First-principles data

- ordered In0.5Ga0.5P0.75As0.25 (P1, no. 1), neutral Ga-site vacancy (VGa) (site 4 of 4), 32-atom supercell, referenced to the pure elements: DFT-HSE06 (remark: doubtful: it includes the strain energy of another functional's geometry) E_f 4.45 eV
- B20 AlPt, vanadium replacing Al, 1-in-32 replacement: DFT (LDA) average DOS within approximately ±0.4 eV of the Fermi level 0.205 states/eV per atom
- K2B2S7 (P-1), Sr substituting for K, 1 in 8: DFT-r2SCAN substitution energy E_sub -0.62 eV
- Li6NCl3 (P-3m1, no. 164): DFT-r2SCAN calculated minimum direct energy gap 2.839 eV
- Sr3CaHf4O12 (Pm), Sc substituting for Hf (site 2 of 2), 1 in 8: PET-OMat-S+D3(BJ) (machine-learned potential) substitution energy E_sub 1.91 eV
- (101)-oriented Al2Pt3Nb surface (P4/mmm, no. 123), 13.7 Å thin film: DFT-HSE06 average DOS within approximately ±0.2 eV of the Fermi level 0.399 states/eV per atom
- ordered WS0.5Se0.5Te (P3m1, no. 156), neutral Se-site vacancy (VSe), 24-atom supercell, referenced to the pure elements: rev-vdW-DF2 E_f 3.56 eV
- Al3Zn4 (P63/m, no. 176): DFT-r2SCAN average DOS within approximately ±0.4 eV of the Fermi level 0.326 states/eV per atom
- ordered AlIn1.5Ga0.5NAs2 (Cm, no. 8): PET-OMAD-S (machine-learned potential) E_form -0.07 eV atom⁻¹
- Rh5MnSe8 (I-4m2, no. 119), Mo replacing Rh (MoRh) (4-fold site), 1-in-10 replacement: DFT-r2SCAN (remark: doubtful) average DOS within approximately ±0.4 eV of the Fermi level 0.343 states/eV per atom, DOS spin polarization near EF -8.42 %, net spin magnetization integrated over the cell 3.673 μB, maximum atom-resolved spin moment 4.142 μB
- Ti3Zr3Ge2Si (P-62m, no. 189): DFT-PBEsol E_form -0.85 eV atom⁻¹
- Rh2Ge (Pnma, no. 62): DFT-PBEsol average DOS within approximately ±0.4 eV of the Fermi level 0.701 states/eV per atom
- VSe2 (P-6m2, no. 187), 2D form, thickness of 4 layers: DFT (LDA) E_vac − EF 5.79 eV [experiment: VSe2 (P-3m1): work function 5 eV (film, 1 layer, 300 K, synchrotron photoemission)]
- Ba4Rh2Ag (I-42d): r2SCAN+SOC average DOS within approximately ±0.4 eV of the Fermi level 0.485 states/eV per atom
- (100)-oriented GaAg2Sr2 surface (C2/c, no. 15), 5.0 Å thin film: DFT-PBEsol surface energy σ 0.63 J/m²
- PuSi (Pnma, no. 62), Ge replacing Si (GeSi), Ge doping level: 12.5%: DFT (LDA) average DOS within approximately ±0.4 eV of the Fermi level 2.913 states/eV per atom, DOS spin polarization near EF 79.80 %, net spin magnetization integrated over the cell 45.24 μB, maximum atom-resolved spin moment 4.916 μB